HSEsol gives TiCoPtZn (#216) (with the lattice vectors of TiCoNiZn) an elastic stiffness coefficient c44 of 193.8 GPa, a highest spin moment of any atom of 1.482 μB, a Hill-averaged Poisson ratio of 0.349, a speed of sound (longitudinal, polycrystalline) of 6.233 km s⁻¹, a polycrystalline transverse sound velocity of 3.003 km s⁻¹ and a Debye temperature (elastic) of 442.4 K.
TASK gives NaGaBi (C2/m) (+2.4% shear strain between [100] and [010]) a calculated VBM–CBM gap of 0.0 eV.
DFT (PBEsol) predicts that BaV3O8 (P21/m) has a heat of formation of -2.6 eV per atom.
BEEF-vdW gives In4SnS4 (Pa-3) a heat of formation of -0.5 eV per atom.
DFT (PBEsol) gives Al2SiO5 (#63) a heat of formation of -2.9 eV per atom. Experiment gives Al2SiO5 (phase not stated) a formation enthalpy of -619.5 kcal/mol (298 K).
HSE03 gives TiCu3 (#221) (remark: doubtful: the run may have ended in a false, metastable or unconverged electronic or spin state) a DOS within ~0.2 eV of E_F of 0.869 states/eV per atom and a spin polarization around the Fermi energy of 51.04 %.
PBE0-1/3 predicts that Ga2Al4P3Sb3 (P-4m2) (P-4m2 order with 44% unlike pairs) has a calculated VBM–CBM gap of 2.3 eV.
r2SCAN+D4 predicts that carbon dioxide (#136) has a mean atomic volume of 14 Å3/atom. Measurements on CO2 (Pa-3) find a volume of 14.82 Å³/atom (150 K, diffraction).
DFT (PBEsol) gives Pb6SSe4Te (#156) (under biaxial strain of +1.2% in the (0001) plane) a calculated VBM–CBM gap of 0.2 eV.
optB88-vdW gives GeIn4STe6 (P-3m1) a DOS within ~0.4 eV of E_F of 0.353 states/eV per atom.
DFT (r2SCAN) gives ordered In0.6Al0.4Sb (#12) a heat of formation of 0.0 eV per atom.
hybrid DFT (HSE06) gives TaSnSe2 (#194) a heat of formation of -0.7 eV per atom.
MACE-MPA-0 (machine-learned potential) predicts that Ti2RhAl3 (#65) has a softest optical mode frequency at q = 0 (negative if unstable) of 107.9 cm-1.
DFT (LDA) predicts that MgAgP (P4/nmm) has a heat of formation of -0.3 eV per atom.
SevenNet-0 (machine-learned potential) predicts that YZn2Ga2 (#129) has a mean atomic volume of 19 Å3/atom.
HISS gives In4GaAs5 (I-4) (on the lattice of In4GaP5) a calculated VBM–CBM gap of 1.7 eV. In the lab, Ga0.2In0.8As (alloy, F-43m) shows a band gap of 0.51 eV (film, 300 K, direct; epitaxial single crystal on (100) GaAs, n = 1e17-1e18 cm-3, electroreflectance).
DFT (r2SCAN) gives TiCoNi4Al8 (#10) a Ti-site bond length averaged over the 14 nearest neighbours of 2.708 Å.
DFT (LDA) gives Pb3SSe2 (#164) (under biaxial strain of -0.75% in the (0001) plane) a strain energy E_s of 0.815 meV/atom and a mean in-plane normal stress in the tension-positive convention of -0.670 GPa.
TASK predicts that CsInTe2 (#40) has a calculated VBM–CBM gap of 2.4 eV. Measurements on CsInTe2 (I4/mcm) find a band gap of 2.16 eV.
rev-vdW-DF2 gives ordered VCl0.5I2.5 (#38) a calculated VBM–CBM gap of 0.0 eV.
PBEsol+SOC predicts that TiFe3Al2 (#123) (under biaxial strain of -3.6% in the (001) plane) has a net spin moment of 0.2 Bohr magnetons per atom.
PET-OMAD-S (machine-learned potential) predicts that Ca3YPt4 (I4/mmm) has a heat of formation of -0.9 eV per atom.
DFT (PBEsol) predicts that SnSi7C8 (R3m) (+2% biaxial strain in the (0001) plane) (remark: doubtful: two programs disagree under PBEsol) has an electron effective mass m* of 0.50 m₀.
AM05 gives RbLiPtF6 (#162) a mean atomic volume of 16 Å3/atom.
PET-OMAD-S (machine-learned potential) predicts that In4Cd3 (#166) (remark: doubtful: it relaxed to a cell whose proportions differ from the given one's by over 8%) has a mean atomic volume of 24 Å3/atom.
PBE0@PBE predicts that a sheet of Pt3S2Te2Se2 (-1% biaxial strain in its plane) has an electron affinity (EA) of 4.0 eV.
MACE-MPA-0 (machine-learned potential) predicts that PtCu3Al (#44) has an arithmetic mean of the Voigt and Reuss shear moduli of 54.43 GPa, an E_VRH of 145.6 GPa, a Hill-averaged Poisson ratio of 0.338, a speed of sound (longitudinal, polycrystalline) of 4.615 km s⁻¹, a polycrystalline transverse sound velocity of 2.285 km s⁻¹ and a Debye temperature (elastic) of 323.5 K.
DFT (PBEsol) predicts that Mg4TiSnO8 (#2) (under biaxial strain of -1.5% in the (001) plane) has an electron effective mass m* of 0.94 m₀.
DFT (r2SCAN) predicts that TiCu2Al (P63/mmc) has a mean atomic volume of 14 Å3/atom. Experiment gives TiCu2Al (Fm-3m) a volume of 13.66 Å³/atom (diffraction).
DFT (r2SCAN) gives Ca3PClBr2 (#123) (with the lattice vectors of Ca3AsClBr2) an electron effective mass m* of 0.44 m₀.
hybrid DFT (HSE06) gives AlSe2 (#1) a ρ of 3.885 g/cm³, an avg. NN distance r_NN of 2.358 Å, a lattice parameter a of 3.872 Å, a cell length b of 6.283 Å, a cell length c of 7.154 Å and an Al-site bond length averaged over the 4 nearest neighbours of 2.416 Å.
DFT (PBEsol) gives CdAl4SbAs3Se (Pm) (+0.75% biaxial strain in the (100) plane) a mean atomic volume of 25 Å3/atom.